First-principles data

We ran HSE06 on ordered Ca0.2Sr0.8 [R-3m] (remark: without LO-TO splitting) and found that its highest Γ-point phonon frequency is 109 cm⁻¹.
When Ge2Si3C3 [Pm] is calculated with PET-OMat-S (machine-learned potential) (remark: without LO-TO splitting), the highest Γ-point phonon frequency is 868 cm⁻¹.
When CaMgAu2 [P4/mmm] is calculated with PET-OMat-S (machine-learned potential) (remark: without LO-TO splitting), the highest Γ-point phonon frequency is 223 cm⁻¹.
We ran PET-OMat-S (machine-learned potential) on GaAs (gallium arsenide) [P4_2/mnm] (remark: without LO-TO splitting) and found that its highest Γ-point phonon frequency is 265 cm⁻¹. In experiments on GaAs (F-43m), the highest zone-centre phonon is 269 cm⁻¹ (far-infrared ellipsometry).
We ran HSE06 on V2Rh3 [Immm] (remark: without LO-TO splitting) and found that its highest Γ-point phonon frequency is 283 cm⁻¹.
When Hf3Cu [P4/mmm] (in the Hf3Pd lattice) is calculated with r²SCAN (remark: without LO-TO splitting), the highest Γ-point phonon frequency is 150 cm⁻¹.
We ran HSE06 on La3ZnIn2 [P4/mmm] (+0.75% biaxial strain in the (001) plane) (remark: without LO-TO splitting) and found that its highest Γ-point phonon frequency is 115 cm⁻¹.
When ordered ScTe0.5S0.5 [R3m] ((11-20) in-plane biaxial strain of +2%) is calculated with PBEsol (remark: without LO-TO splitting), the highest Γ-point phonon frequency is 340 cm⁻¹.